DFT results

Formula & Space group & System & Method & Calculated electronic band gap [eV] & observed \\
\hline
ordered MoS$_{1.5}$Se$_{0.5}$ & P3m1, No. 156 & uniaxial strain ε = +1.2% along [1$\bar{1}$00] & PW91 & 0.7 & MoS1.5Se0.5 (alloy, P63/mmc): optical gap = 1.79 eV (1 layer, photoluminescence) \\
cubic sodium monosulfide & - & (001) biaxial strain, ε = -0.8% & HSE06@PBE & 3.4 & - \\
B$_4$N$_3$P & Imm2, No. 44 & - & PBE+D3(BJ) & 1.1 & - \\
GaAlAsSb & R3m, No. 160 & under 1 GPa pressure & TASK & 1.3 & - \\
SrPbTiSnO$_6$ & Pmm2, No. 25 & lattice fixed to that of BaSrTiSnO$_6$ & LDA & 2.8 & - \\
Sc$_5$Ga$_2$N$_7$ & R$\bar{3}$m, No. 166 & +1.5% (0001) biaxial strain, out-of-plane dimension fixed & PBE & 0.6 & - \\
Li$_3$VTe$_4$ & Pm$\bar{3}$m, No. 221 & - & PBEsol & 0.0 & - \\
ZrNb$_3$C$_2$N$_2$ & Pm, No. 6 & lattice fixed to that of TaNb$_3$C$_2$N$_2$ & PBEsol & 0.0 & - \\
half-Heusler ScAuSn & F-43m & - & GW (G0W0 from PBE) & 0.2 & - \\
InAlO$_3$ & R3c, No. 161 & (0001) biaxial strain, ε = +0.5% & PBE0@PBE & 4.5 & - \\
Zr$_3$WN$_4$ & P$\bar{6}$m2, No. 187 & - & LAK & 0.0 & - \\
GeSi$_2$O$_6$ & C222, No. 21 & +2% uniaxial deformation along [001], cell otherwise fixed & PBE & 4.1 & - \\